GGA-PBE predicts that GeO₄W (Pnna) (-0.5% (010) biaxial strain) has a V/N of 14 Å3/atom.
LAK predicts that Al2PAs (P-4m2) has a V/N of 22 Å3/atom.
MACE-MPA-0 (machine-learned potential) predicts that Ag₃Ni₃Sn₂ (Pmm2) has a V/N of 16 Å3/atom.
GGA-PBEsol predicts that RuW (P4/mmm) has a V/N of 15 Å3/atom.
GGA-PBE predicts that Ge₉Si (R3m) has a V/N of 24 Å3/atom.
PET-OMAD-S (machine-learned potential) predicts that Hf₃N₆Ti₂Zr (Pm) (-0.75% (001) biaxial strain) has a V/N of 11 Å3/atom.
GGA-PBE predicts that Hf₅N₆Ta (Amm2) has a V/N of 12 Å3/atom.
SevenNet-l3i5 (machine-learned potential) gives GeO₂Zn (P4̄m2) a V/N of 15 Å3/atom.
PET-OMat-S (machine-learned potential) gives Hf3SnO8 (Amm2) (-0.75% uniaxial strain along [001]) a V/N of 11 Å3/atom.
PET-OMAD-S (machine-learned potential) gives Cu₃Sn (P6̄m2) a V/N of 15 Å3/atom. In experiments on Cu3Sn (Cmcm), the volume is 14.29 Å³/atom (293 K, diffraction).
PET-MAD-S 1.6 (machine-learned potential) gives O₆SnSr₂Ti (P4/mmm) (ordered, space group P4/mmm, 67% unlike pairs) a V/N of 13 Å3/atom.
EAM (force field) predicts that Cu2PtNi (Cmmm) has a V/N of 12 Å3/atom.
r²SCAN predicts that HfO₆SnSr₂ (C2/m) has a V/N of 13 Å3/atom.
MACE-MPA-0 (machine-learned potential) predicts that VTiC2 (P-6m2) has a V/N of 9 Å3/atom.
SevenNet-l3i5+D3(BJ) (machine-learned potential) predicts that ScAlN2 (P3m1) (+0.75% uniaxial strain along [0001]) has a V/N of 12 Å3/atom.
PET-OMat-S (machine-learned potential) gives AlInN₄Sc₂ (Pmmm) (+1.5% (001) biaxial strain) a V/N of 11 Å3/atom.
GGA-PBEsol predicts that rutile NiF2 (P42/mnm) (+0.8% biaxial strain in the (001) plane) has a V/N of 11 Å3/atom. Experimentally, unstrained NiF2 (P42/mnm) has a volume of 11.11 Å³/atom (diffraction).
LDA predicts that pyrite-type GeO₂ has a V/N of 9 Å3/atom. Experimentally, GeO2 (P42/mnm) has a volume of 9.26 Å³/atom (diffraction).
GGA-PBE gives BaHgS₂ (R3̄m) a V/N of 40 Å3/atom. In experiments on BaHgS2 (Pmc21), the volume is 27.86 Å³/atom (296 K, diffraction).
revPBE predicts that Sr2TiGeO6 (Fm-3m) has a V/N of 12 Å3/atom.
r²SCAN predicts that AlAs₂B (P3m1) has a V/N of 18 Å3/atom.
PET-OMat-S (machine-learned potential) predicts that F₄KNaNi (Fmm2) (at a pressure of 7.5 GPa) has a V/N of 13 Å3/atom.
GGA-PBEsol gives AlCl₆Cs₂Na (Fm3̄m) a V/N of 27 Å3/atom.
PET-MAD-S 1.6 (machine-learned potential) gives AgCl₆Li₅ (P3̄m1) (under uniaxial strain of -1.5% in the [11̄00] direction) a V/N of 17 Å3/atom.
SevenNet-l3i5 (machine-learned potential) predicts that Co₆Ge₆Mg (P6/mmm) has a V/N of 13 Å3/atom. Experiment gives Co6Ge6Mg (P6/mmm) a volume of 13.27 Å³/atom (diffraction).
GGA-PBEsol predicts that CdZn6O7 (R3m) has a V/N of 12 Å3/atom.
GGA-PBEsol predicts that GaN₄ScY₂ (R3̄m) (under uniaxial strain of -4.5% in the [11̄00] direction) has a V/N of 12 Å3/atom.
GGA-PBE predicts that BaCoNiO₅Sr (Pmmm) (-1.5% (100) biaxial strain) has a V/N of 13 Å3/atom.
r²SCAN predicts that CHf₂N₃Ti₂ (Cm) (+1.6% (001) biaxial strain) has a V/N of 11 Å3/atom.
GGA-PBE predicts that Ba₂O₆SnTi (P4/mmm) has a V/N of 14 Å3/atom.
PET-OMAD-S (machine-learned potential) gives tetragonal Cu₂HgI₄ a V/N of 32 Å3/atom. As measured, Cu2HgI4 (I-42m) has a volume of 32.45 Å³/atom (diffraction).
LDA+U gives NdGa3 (Pm-3m) a V/N of 19 Å3/atom.